DFT results

compound, symmetry, case, functional, remark, result, measured
NbWMo, P3m1, at 6 GPa, rSCAN, -, DOS within ~0.2 eV of E_F 0.462 states/eV per atom; average Fermi velocity 8.235 10⁵ m/s, -
La2TiFeO6, "P4/mmm, No. 123", -, GGA-PBE, -, DOS within ~0.2 eV of E_F 0.288 states/eV per atom; spin polarization near E_F -65.55 %; largest local magnetic moment (spin contribution) 3.001 μB, -
Fe4Co5Pd, "Cmmm, No. 65", -, GGA-PBE, -, DOS within ~0.2 eV of E_F 0.895 states/eV per atom; spin polarization near E_F -62.98 %; largest local magnetic moment (spin contribution) 2.621 μB, -
Zr2CN, "P4/mmm, No. 123", using the Ti2CN cell parameters, GGA-PBEsol, -, DOS within ~0.2 eV of E_F 0.221 states/eV per atom; average Fermi velocity 8.324 10⁵ m/s, -
GeMo3C3Sn, "P3m1, No. 156", external pressure of 20 GPa, GGA-PBEsol, -, DOS within ~0.2 eV of E_F 0.535 states/eV per atom, -
ZrTiTa2Si4, "Pmm2, No. 25", -, revTPSS, -, DOS within ~0.2 eV of E_F 0.489 states/eV per atom, -
ZrHf2Nb2N5, "Imm2, No. 44", -, DFT-LDA, -, DOS within ~0.2 eV of E_F 0.396 states/eV per atom, -
HfNbO4, "P-4m2, No. 115", "under uniaxial strain of +2% in the [001] direction, other dimensions fixed", GGA-PBEsol, -, DOS within ~0.2 eV of E_F 0.652 states/eV per atom; energy relative to the unstrained structure 3.461 meV atom⁻¹; stress along the uniaxial loading direction (positive for tension) 5.741 GPa, -
SbBN2, P-6m2, -, SCAN, -, DOS within ~0.2 eV of E_F 0.382 states/eV per atom, -
FePtNi, "P3m1, No. 156", "+2% biaxial strain in (0001), no Poisson relaxation", PW91, -, DOS within ~0.2 eV of E_F 0.993 states/eV per atom; average Fermi velocity 3.578 10⁵ m/s; spin polarization near E_F -61.00 %; largest local magnetic moment (spin contribution) 2.857 μB; energy relative to the unstrained structure 14.64 meV atom⁻¹; avg. in-plane stress (+ = tension) 8.580 GPa, -
CaTl2Si2, "P4mm, No. 99", "+1% biaxial strain in (110), no Poisson relaxation", r²SCAN+D3(BJ), doubtful, DOS within ~0.2 eV of E_F 0.222 states/eV per atom, -
CoNiGeSi, Pmc21, +1.5% uniaxial strain along [100], r2SCAN meta-GGA, -, DOS within ~0.2 eV of E_F 0.302 states/eV per atom, -
Zr2TiNiSi4, "Pm, No. 6", -2% uniaxial strain parallel to [010], GGA-PBE, -, DOS within ~0.2 eV of E_F 0.519 states/eV per atom; energy relative to the unstrained structure 3.266 meV atom⁻¹; stress along the uniaxial loading direction (positive for tension) -3.304 GPa, -
Hf3ZrCN3, "R3m, No. 160", +1% uniaxial strain parallel to [0001], GGA-PBEsol, -, DOS within ~0.2 eV of E_F 0.290 states/eV per atom, -
Ba3SrBi2, "Immm, No. 71", (010) in-plane biaxial strain of -1.5%, DFT-LDA, -, DOS within ~0.2 eV of E_F 0.401 states/eV per atom, -
NbWGeSi3, "Amm2, No. 38", -, PW91, -, DOS within ~0.2 eV of E_F 0.277 states/eV per atom, -
platinum (Pt), "Fm-3m, No. 225", -, revPBE, -, DOS within ~0.2 eV of E_F 1.910 states/eV per atom; average Fermi velocity 3.987 10⁵ m/s; Hill shear modulus 54.91 GPa; Young's modulus E in the Hill approximation 153.0 GPa; single-crystal elastic constant C11 297.2 GPa; single-crystal elastic constant C12 210.8 GPa, "shear modulus = 61 GPa (fcc), Young's modulus = 171 GPa (face-centered cubic), C11 = 347 GPa (fcc), C12 = 251 GPa (cubic, single crystal, 298 K)"
HfTiGeSi3, "C2, No. 5", +1% uniaxial strain parallel to [100], GGA-PBEsol, -, DOS within ~0.2 eV of E_F 0.344 states/eV per atom; energy relative to the unstrained structure 1.264 meV atom⁻¹; stress along the uniaxial loading direction (positive for tension) 2.573 GPa, -
Nb2Te3Se, -, free-standing 2D crystal, r2SCAN meta-GGA, -, DOS within ~0.2 eV of E_F 0.715 states/eV per atom, -
Sn2S2SeTe, "P3m1, No. 156", -, r²SCAN+rVV10, -, DOS within ~0.2 eV of E_F 0.190 states/eV per atom, -
Y3GaC, "Pm-3m, No. 221", -, GGA-PBEsol, doubtful, DOS within ~0.2 eV of E_F 0.236 states/eV per atom, -
BaAl2PbO6, "P4/mmm, No. 123", -, revPBE, -, DOS within ~0.2 eV of E_F 0.633 states/eV per atom, -
Pt3Zn3Sn2, "Pmm2, No. 25", (010) in-plane biaxial strain of -1%, GGA-PBE, -, DOS within ~0.2 eV of E_F 0.340 states/eV per atom; avg. in-plane stress (+ = tension) -1.515 GPa, -
ZrTaSiGe, "Pmmm, No. 47", -, optB88-vdW, -, DOS within ~0.2 eV of E_F 0.469 states/eV per atom, -
Si5C3, "Pm, No. 6", external pressure of 3 GPa, GGA-PBEsol, -, DOS within ~0.2 eV of E_F 0.237 states/eV per atom, -
TiNiGeSi, "Pmn21, No. 31", [001]–[100] shear strain: +2.25%, GGA-PBE, -, DOS within ~0.2 eV of E_F 0.338 states/eV per atom; energy relative to the unstrained structure 0.617 meV atom⁻¹; shearing stress (τ) 0.641 GPa, -
PbSnSbF, Amm2, -, GGA-PBEsol, -, DOS within ~0.2 eV of E_F 0.417 states/eV per atom; average Fermi velocity 6.128 10⁵ m/s, -
Sr2MoMnO6, "P4/mmm, No. 123", -, GGA-PBE, doubtful, DOS within ~0.2 eV of E_F 0.207 states/eV per atom; spin polarization near E_F -7.51 %; largest local magnetic moment (spin contribution) 3.171 μB, "Sr2MoMnO6 (P21/c): ordered moment = 4.17 μB (for Mn, 1.8 K, neutron powder diffraction)"
Y3Sc3FeSb2, "Amm2, No. 38", +2% uniaxial strain parallel to [010], GGA-PBEsol, -, DOS within ~0.2 eV of E_F 1.060 states/eV per atom; energy relative to the unstrained structure 2.346 meV atom⁻¹; stress along the uniaxial loading direction (positive for tension) 1.571 GPa, -
NbMoN2, "P63/mmc, No. 194", +0.8% uniaxial strain parallel to [0001], vdW-DF-cx, -, DOS within ~0.2 eV of E_F 0.349 states/eV per atom, -
Ru2CoNiPt4, "R-3m, No. 166", -, r2SCAN meta-GGA, -, DOS within ~0.2 eV of E_F 1.100 states/eV per atom; spin polarization near E_F -17.97 %; largest local magnetic moment (spin contribution) 2.037 μB, -
HfZrNbS6, "P3m1, No. 156", -, DFT-LDA, -, DOS within ~0.2 eV of E_F 0.295 states/eV per atom, -